First-principles data

| formula | symmetry | case | functional | average volume per atom [Å³/atom] | experiment |
|---|---|---|---|---|---|
| GeAs2S | R3m | - | rev-vdW-DF2 | 21.9 | - |
| IrBaTe3 | P21/c, monoclinic | - | r2SCAN | 33.7 | - |
| WInN3 | Cmme, orthorhombic | - | r2SCAN | 19.6 | - |
| TiPd2TlO5 | Cmmm, orthorhombic | - | r2SCAN | 12.9 | - |
| Co2MnO5(OH) | Cm | - | r2SCAN | 8.3 | - |
| TlFeTe2 | P21/c | - | r2SCAN+rVV10 | 31.3 | - |
| Ni7Ge | Fm-3m, cubic | - | r2SCAN | 10.8 | - |
| NbTa2Zr6C2N7 | R-3m, rhombohedral | - | r2SCAN | 11.7 | - |
| Cu3Ru2 | Immm, orthorhombic | - | r2SCAN | 12.6 | - |
| Co8Sn | R-3 | - | r2SCAN | 12.0 | - |
| ZnNi2MoP3 | R3m, rhombohedral | - | r2SCAN+rVV10 | 13.4 | - |
| Mn2Sc2S5 | C2/m | - | r2SCAN+rVV10 | 20.8 | - |
| InAlS2 | I-4m2 | - | rev-vdW-DF2 | 22.7 | - |
| Al31C6 | R-3 | no spin | r2SCAN | 14.4 | - |
| CdTi3C2 | R-3m, rhombohedral | - | r2SCAN | 13.4 | - |
| CaSr2Si2O7 | P-421m, tetragonal | - | r2SCAN | 15.2 | - |
| GaMg2CuS4 | I-42m, tetragonal | - | r2SCAN | 20.6 | - |
| trisodium orthoborate (Na3BO3) | P21/c, monoclinic | - | r2SCAN | 11.9 | volume = 12.18 Å³/atom (diffraction) |
| Fe9Be9AlSi8 | I4mm | - | r2SCAN | 9.6 | - |
| ZrScCuS4 | Imma, orthorhombic | - | r2SCAN | 20.2 | - |
| AlFe2Li5O8 | C2, monoclinic | - | r2SCAN+U | 8.2 | - |
| Cu2RuO3 | C2/m | - | r2SCAN | 11.3 | - |
| trivanadium pentoxide (V3O5) | P-1, triclinic | - | r2SCAN+U | 10.3 | V3O5 (C2/c): volume = 10.17 Å³/atom (diffraction) |
| InTiCo2 | Pmma, orthorhombic | - | r2SCAN | 15.4 | - |
| Mg2TiS4 | Cmmm | - | r2SCAN | 19.4 | - |
| Ni6KO12 | I4/m, tetragonal | - | r2SCAN | 10.0 | - |
| Mn9Ta8Zr2 | I4/mmm, tetragonal | - | r2SCAN | 15.3 | - |
| TiSbS3 | Pnma, orthorhombic | no spin | optB86b-vdW | 20.6 | - |
| Ge2Sb2Te5 | P3m1 | - | r2SCAN+D4 | 30.6 | - |
| Al3LaTe6 | Cc, monoclinic | - | r2SCAN+rVV10 | 33.5 | - |
| Co4MnTiGe2 | P4/mmm, tetragonal | - | r2SCAN | 11.9 | - |
| Au4Cu2La | P42/ncm, tetragonal | - | r2SCAN | 18.3 | - |